Compound  Space group  System  experimental value  Theory  Remark  Result
rutile HfO2(0 0 1)  -  thickness t = 8.0 Å  -  TPSS  doubtful: it includes the strain energy of another functional's geometry  surface energy 2.10 J/m2
ilmenite-type NaNbO3  -  -  -  PBEsol+D3(BJ)-ATM  -  elastic constant C44 31.83 GPa; Poisson's ratio (Hill average) 0.294; longitudinal speed of sound in a polycrystal 5.804 km/s; transverse speed of sound in a polycrystal 3.137 km/s; elastic Debye temperature 449.8 K
dhcp Au(0001)  -  thickness t = 7.2 Å  Au (Fm-3m): mean surface energy = 1.37 J/m²  RPBE  doubtful: it includes the strain energy of another functional's geometry  surface energy 0.38 J/m2
SrPd2As2  I4/mmm  Sn substituting for As, 1 in 10  -  rSCAN  -  density of states within about 0.4 eV of the Fermi level 0.423 states/eV per atom
ZnSe  P4/nmm  sheet, 4 layers  ZnSe (F-43m): electron affinity = 4.09 eV (approximate value)  PBE+D3(BJ)  -  electron affinity 3.96 eV
monoclinic Ge2Si(0 0 1)  C2/c  H-passivated thin film, t = 6.5 Å  -  HSE06@PBE  -  electron affinity 3.20 eV
tetragonal ordered Ge0.5Si0.5O2(1 1 0)  I41md  thickness t = 6.5 Å  -  PBE+D3  -  electron affinity 5.55 eV
alpha-Cr  -  substitutional Ti, 1 of 32 replaced  -  SCAN  doubtful  density of states within about 0.4 eV of the Fermi level 0.625 states/eV per atom
rhombohedral Hf5C2N3  R-3m  -  -  r2SCAN meta-GGA  -  density of states within about 0.2 eV of the Fermi level 0.219 states/eV per atom
AuCu3-type LaBi3  -  -  -  DFT-LDA  doubtful  density of states within about 0.4 eV of the Fermi level 0.532 states/eV per atom
cubic NiSiAs  F-43m  -  -  DFT-LDA  without LO-TO splitting  highest zone-center phonon frequency 235 cm-1
orthorhombic WMo2(0 0 1)  Fmmm  thickness t = 6.7 Å  -  GGA-PBEsol  -  density of states within about 0.2 eV of the Fermi level 0.962 states/eV per atom
rhombohedral CdScInO4  R3m  neutral native Sc interstitial, 28 atoms/cell  -  PW91  -  calculated widest gap near the Fermi level 1.525 eV; calculated gap between filled and empty levels 0.000 eV
rhombohedral ZnSiAsSb(11-20)  R3m  thickness t = 4.1 Å  -  GGA-PBE  -  ionization energy 5.03 eV
trigonal ordered W0.5Mo0.5SeS  P3m1  Bi incorporated on the S sublattice (site 2 of 4), 1 of 12 replaced  W0.5Mo0.5SeS (alloy, P63/mmc): optical gap = 1.74 eV (nanostructure, UV-Vis absorbance)  PBEsol0  doubtful  calculated widest gap near the Fermi level 0.523 eV
monoclinic GeSi2N4(0 1 0)  P21/m  thickness t = 4.4 Å  -  PBE+D3  -  ionization energy 5.91 eV